Computed values

With LAK, we obtain for orthorhombic GeLi$_{8}$O$_{8}$Si in Amm2 an atomic volume of 9.4 Å³ per atom.
With rVV10, we obtain for α-SnSe in Pnma an atomic volume of 28.8 Å³ per atom. In the lab, SnSe (Fm-3m) shows a volume of 27.27 Å³/atom (diffraction).
Calculations on rhombohedral Fe$_{2}$InS$_{8}$Sc$_{3}$ in R$\bar{3}$m with DFT (PBE) yield an atomic volume of 20.9 Å³ per atom.
With DFT-LDA, we obtain for β-NOTa an atomic volume of 10.4 Å³ per atom. In the lab, NOTa (P21/c) shows a volume of 10.76 Å³/atom (diffraction).
Calculations on cubic Co$_{3}$NiSi$_{8}$ in Pm$\bar{3}$m with GFN1-xTB (tight binding) yield an atomic volume of 13.9 Å³ per atom.
With MACE-MPA-0 (machine-learned potential), we obtain for triclinic MgNa$_{4}$O$_{8}$Si$_{2}$Zn in P1 an atomic volume of 13.2 Å³ per atom.
With PET-OMat-S (machine-learned potential), we obtain for orthorhombic B$_{2}$HfTi in Pmn2$_{1}$ an atomic volume of 11.9 Å³ per atom.
Calculations on CsCl-type nickel monoaluminide with DFT (PBEsol) yield an atomic volume of 11.7 Å³ per atom. Measurements on it find a volume of 11.96 Å³/atom (diffraction).
Calculations on Pb3S2Se in I4/mmm with PET-OMAD-S (machine-learned potential) yield an atomic volume of 26.6 Å³ per atom.
Calculations on monoclinic Ge$_{2}$Mo$_{3}$Si$_{4}$ in C2/m with DFT (PBE) yield an atomic volume of 14.2 Å³ per atom.
Calculations on Sn2GeSiO8 in C2 with DFT (PBEsol) yield an atomic volume of 15.8 Å³ per atom.
With PET-OMAD-S+D3(BJ) (machine-learned potential), we obtain for cubic Cd$_{4}$S$_{3}$Se in P$\bar{4}$3m an atomic volume of 24.8 Å³ per atom.
Calculations on Al2CO in R3m with PBE+D3(BJ) yield an atomic volume of 11.4 Å³ per atom.
Calculations on tetragonal InKS$_{2}$ in I$\bar{4}$2d with DFT (PBEsol) yield an atomic volume of 28.1 Å³ per atom. As measured, InKS2 (C2/c) has a volume of 27.91 Å³/atom (diffraction).
With PBE+D3(BJ), we obtain for monoclinic S$_{2}$Se$_{2}$SnV in Pm an atomic volume of 21.2 Å³ per atom.
Calculations on tetragonal O$_{8}$Ti$_{3}$Zr in P$\bar{4}$2m with DFT (PBEsol) yield an atomic volume of 10.0 Å³ per atom.
Calculations on tetragonal CsO$_{8}$Rb$_{2}$Ta in I$\bar{4}$2m with optB86b-vdW yield an atomic volume of 17.4 Å³ per atom.
Calculations on rhombohedral AuMn$_{2}$NiSb$_{2}$ in R3m with DFT (PBEsol) yield an atomic volume of 18.8 Å³ per atom.
With r2SCAN meta-GGA, we obtain for cubic GeSi in Fm$\bar{3}$m an atomic volume of 17.6 Å³ per atom.
With PBE+D3(BJ), we obtain for monoclinic Sb$_{4}$Se$_{3}$Te$_{3}$ in Pm an atomic volume of 28.9 Å³ per atom.
With PET-MAD-S 1.6 (machine-learned potential), we obtain for orthorhombic HfN$_{5}$Ti$_{4}$ in Immm an atomic volume of 10.0 Å³ per atom.
Calculations on InScAlN3 in Cm with PET-OMat-S+D3(BJ) (machine-learned potential) yield an atomic volume of 13.3 Å³ per atom.
With r2SCAN meta-GGA, we obtain for glaserite-type K$_{3}$NaO$_{8}$Se$_{2}$ an atomic volume of 15.8 Å³ per atom. In the lab, it shows a volume of 16.29 Å³/atom (diffraction).
Calculations on monoclinic C$_{2}$Si$_{9}$Sn in Cm with PET-OMAD-S (machine-learned potential) yield an atomic volume of 16.7 Å³ per atom.
With DFT (PBE), we obtain for GaP (gallium(III) phosphide) an atomic volume of 21.0 Å³ per atom. As measured, GaP (F-43m) has a volume of 20.24 Å³/atom (diffraction).
Calculations on PbSi2N4 in Pm with GFN1-xTB (tight binding) yield an atomic volume of 12.7 Å³ per atom.
With r²SCAN+D3(BJ), we obtain for monoclinic Hf$_{2}$SSe$_{3}$ in Pm an atomic volume of 24.4 Å³ per atom.
With DFT (PBEsol), we obtain for trigonal AsIn$_{3}$PSb in P3m1 an atomic volume of 29.3 Å³ per atom.
Calculations on WTeSe in C2/m with PBE+D3(BJ) yield an atomic volume of 22.1 Å³ per atom.
Calculations on Ag (elemental silver) with CHGNet 0.3.0 (machine-learned potential) yield an atomic volume of 18.0 Å³ per atom. In experiments on Ag (Fm-3m), the volume is 17.05 Å³/atom (293 K, diffraction).
With RPBE, we obtain for wolframite-type scandium niobate an atomic volume of 12.2 Å³ per atom.
Calculations on tetragonal As$_{2}$FeNa$_{2}$Zn in P$\bar{4}$m2 with DFT (PBEsol) (remark: not the ground state) yield an atomic volume of 18.8 Å³ per atom.